Computed values

## CrAlF6 in R-3
AK13 results
remark: doubtful
hole effective mass (harmonic mean over directions): 5.403 m_0

## hexagonal KBaSb in No. 194
r2SCAN meta-GGA results
hole effective mass (harmonic mean over directions): 0.199 m_0
Voigt–Reuss–Hill shear modulus: 13.24 GPa
VRH Young's modulus: 33.33 GPa
C11: 48.92 GPa
C12: 29.21 GPa

## monoclinic Ba3SiSe3SO in No. 8
r2SCAN+D3(BJ)-ATM results
remark: doubtful
hole effective mass (harmonic mean over directions): 0.781 m_0

## hexagonal NdHI2 in No. 194
rVV10+SOC results
hole effective mass (harmonic mean over directions): 3.778 m_0
largest atomic spin magnetic moment: 2.876 Bohr magnetons
maximum absolute m_orb over all atomic sites: 0.790 Bohr magnetons

## SrSiF in R-3m
DFT (PBEsol) results
hole effective mass (harmonic mean over directions): 1.129 m_0
Voigt–Reuss–Hill shear modulus: 39.96 GPa
VRH Young's modulus: 99.36 GPa
Hill-averaged Poisson ratio: 0.243
polycrystalline longitudinal sound velocity: 5.566 km s⁻¹

## monoclinic Pb2Cd2S3Te in No. 8
r2SCAN meta-GGA results
hole effective mass (harmonic mean over directions): 0.506 m_0

## orthorhombic Ag2HfSe3 in No. 44
TPSS results
hole effective mass (harmonic mean over directions): 0.515 m_0

## Cs2Sn2Br5I in Amm2
HSE06 hybrid DFT results
hole effective mass (harmonic mean over directions): 0.126 m_0

## tetragonal CdGa2S4 in No. 111
N12 results
remark: doubtful
hole effective mass (harmonic mean over directions): 1.005 m_0
observed: CdGa2S4 (I-4): hole mass 0.59 m_e (single crystal, 10 K, analysis of measured exciton spectra)

## tetragonal AuAl3As2Se2 in No. 115
r2SCAN meta-GGA results
hole effective mass (harmonic mean over directions): 0.355 m_0

## cubic ZnY2O4 in No. 227
rSCAN results
hole effective mass (harmonic mean over directions): 1.124 m_0

## Sr2Cu2SSeF2 in P4mm
DFT (PBEsol) results
remark: doubtful
hole effective mass (harmonic mean over directions): 0.707 m_0

## rhombohedral Pb4SnSe3Te2 in No. 160
r2SCAN meta-GGA results
remark: doubtful
hole effective mass (harmonic mean over directions): 0.113 m_0

## monoclinic Ag2ZnSiS2Se2 in No. 5
DFT-LDA results
hole effective mass (harmonic mean over directions): 0.992 m_0

## rhombohedral Nb2Fe3Sn2 in No. 160
mBEEF results
hole effective mass (harmonic mean over directions): 0.866 m_0

## hexagonal NaZnSb in No. 187
TASK results
remark: doubtful
hole effective mass (harmonic mean over directions): 0.510 m_0